First-principles data

Task: estimate the HSE06 hybrid DFT result for chalcopyrite CuAlS2 in I-42d (+3% biaxial strain in the (110) plane, other dimensions held).
Answer: calculated energy band gap 2.86 eV
In experiments on unstrained CuAlS2 (chalcopyrite, I-42d), the band gap is 3.6 eV.

Q: What does HSE03 give for LaPtGaN in P4/nmm, No. 129?
A: The calculated energy band gap is 0.00 eV.

Q: What does DFT-LDA give for Hg$_2$ZnCd$_3$Se$_6$ in P1, No. 1?
A: The calculated energy band gap is 0.00 eV.

Task: estimate the PBEsol0 result for Li$_4$AuCl$_3$ in Pm$\bar{3}$m, No. 221.
Answer: calculated energy band gap 4.86 eV

Task: estimate the GW (G0W0@r2SCAN) result for Cs$_2$Ca$_2$Br$_5$Cl in Amm2, No. 38.
Answer: calculated energy band gap 7.73 eV

Q: What does HSE06 hybrid DFT give for Ba$_2$TlSbO$_6$ in I4/m, No. 87?
A: The calculated energy band gap is 1.62 eV.

Task: estimate the GW (G0W0@HSE06) result for Cu$_2$ZnSnS$_3$Se in P1, No. 1 (-1% uniaxial strain parallel to [010]).
Answer: calculated energy band gap 1.02 eV

Task: estimate the HISS result for Y2GaTe in R-3m.
Answer: calculated energy band gap 0.00 eV

Task: estimate the HSE06 hybrid DFT result for CaCuN in P4$_2$/mmc, No. 131.
Answer: calculated energy band gap 1.39 eV

Q: What does GGA-PBEsol give for anti-K2NiF4-type Ca$_4$Bi$_2$O (+6.75% shear, axes [001] and [110])?
A: The calculated energy band gap is 0.54 eV.

Q: What does rVV10 give for W2Mo in Cmmm?
A: The calculated energy band gap is 0.00 eV.

Task: estimate the HSE06 hybrid DFT result for CdZnGe$_2$Sb$_4$ in I$\bar{4}$, No. 82.
Answer: calculated energy band gap 0.24 eV

Q: What does GW (G0W0@HSE06) give for CaZn$_3$Se$_4$ in Pm, No. 6?
A: The calculated energy band gap is 2.91 eV.

Task: estimate the AK13 result for MgZnSSe in Pmm2, No. 25 (at p = 1 GPa).
Answer: calculated energy band gap 3.82 eV

Task: estimate the HSE06 hybrid DFT result for Rb$_4$HI$_2$Cl in Cmmm, No. 65.
Answer: calculated energy band gap 4.02 eV

Q: What does OFR2 give for HfSnSe$_2$Te$_2$ in P$\bar{3}$m1, No. 164 (-1.2% uniaxial strain parallel to [0001])?
A: The calculated energy band gap is 0.00 eV.

Q: What does GGA-PBEsol give for InGaAlVAs4 in Pm?
A: The calculated energy band gap is 0.00 eV.

Q: What does HISS give for Sc$_2$RuCo$_3$ in R$\bar{3}$m, No. 166?
A: The calculated energy band gap is 0.00 eV.

Q: What does HSE06 hybrid DFT give for InVO$_2$ in R$\bar{3}$m, No. 166 (+1.5% shear, axes [0001] and [1$\bar{1}$00])?
A: The calculated energy band gap is 0.00 eV.

Q: What does HSE06 hybrid DFT give for TeO$_3$ in R$\bar{3}$c, No. 167 (at p = 2 GPa)?
A: The calculated energy band gap is 3.04 eV.
Measurements on TeO3 (R-3c) at ambient pressure find an optical gap of 3.1 eV (at an unstated temperature, by diffuse reflectance).

Task: estimate the HSE06 hybrid DFT result for SnSi$_5$ in I$\bar{4}$m2, No. 119 (-1.5% uniaxial strain parallel to [001]).
Answer: calculated energy band gap 0.79 eV

Q: What does TASK give for Y$_2$Ag$_2$Se$_3$S in Cm, No. 8 (at p = 2 GPa)?
A: The calculated energy band gap is 2.68 eV.

Task: estimate the optB88-vdW result for RbY$_2$InS$_4$ in P$\bar{6}$m2, No. 187 ((11$\bar{2}$0) biaxial strain, ε = +1%).
Answer: calculated energy band gap 1.80 eV

Task: estimate the HSE06+D3(BJ) result for TaPt$_2$S$_5$Te in Cm, No. 8.
Answer: calculated energy band gap 0.00 eV

Q: What does GGA-PBEsol give for Ca4AsSe2Cl in I4/mmm?
A: The calculated energy band gap is 1.29 eV.

Task: estimate the r2SCAN meta-GGA result for Y$_2$SnS in R$\bar{3}$m, No. 166 (fixed Y$_2$GeS cell).
Answer: calculated energy band gap 0.00 eV

Q: What does HSE06 hybrid DFT give for GdGa$_3$O$_6$ in R3, No. 146 (+2.4% uniaxial strain parallel to [0001])?
A: The calculated energy band gap is 4.42 eV.

Q: What does r2SCAN meta-GGA give for InBr$_2$I in C2/m, No. 12?
A: The calculated energy band gap is 1.62 eV.

Q: What does GGA-PBEsol give for CaMg$_2$Au$_3$ in P4/mmm, No. 123?
A: The calculated energy band gap is 0.00 eV.

Q: What does r2SCAN+D3(BJ) give for CuSnS$_3$ in R$\bar{3}$, No. 148 (uniaxial ε_[0001] = -2.25%, ε$_⊥$ = 0)?
A: The calculated energy band gap is 0.00 eV.

Task: estimate the HSE06 hybrid DFT result for Ca$_2$InIO$_6$ in R3, No. 146.
Answer: calculated energy band gap 2.83 eV

Q: What does DFT-LDA give for GaAlN$_2$ in R$\bar{3}$m, No. 166 (at p = 16 GPa)?
A: The calculated energy band gap is 2.66 eV.